First-principles data

GaTaW2 (space group P4/mmm, No. 123) was studied in r2SCAN+rVV10, where its volume equals 16.0 Å³/atom.
Within MACE-MPA-0+D3(BJ) (machine-learned potential), HfSnS4 (space group P3m1) is found to have a volume of 21.9 Å³/atom.
InZnZr2 (space group P4/mmm, No. 123) was studied in PBEsol, where its volume equals 19.5 Å³/atom.
LaZrNi2Ge2 (space group P-3m1) was studied in HSE06, where its volume equals 18.3 Å³/atom.
Within r2SCAN, chalcopyrite copper gallium telluride (uniaxial strain ∥ [100]: +3%) is found to have a volume of 27.6 Å³/atom.
CGaHf2 (space group R-3m, No. 166) (uniaxial strain ∥ [11-20]: +1.5%) was studied in HSE06, where its volume equals 16.4 Å³/atom.
Within PBEsol, Hf5Sc (space group P-62m, No. 189) is found to have a volume of 21.7 Å³/atom.
Ge2Pt3Sn (space group P6/mmm, No. 191) was studied in PET-OMat-S (machine-learned potential) (remark: doubtful: it relaxed to a cell whose proportions differ from the given one's by over 8%), where its volume equals 19.2 Å³/atom.
Within GFN1-xTB (tight binding), graphite (C) (space group P63/mmc) is found to have a volume of 8.5 Å³/atom. Experiment gives it a volume of 8.82 Å³/atom (diffraction).
Within r2SCAN, Ag2CdGeTe4 (space group I-4, No. 82) is found to have a volume of 32.3 Å³/atom.
Ta4Cr (space group R-3m) was studied in HSE03, where its volume equals 16.8 Å³/atom.
Within PBEsol, RbAlSi (space group P-6m2) is found to have a volume of 29.7 Å³/atom.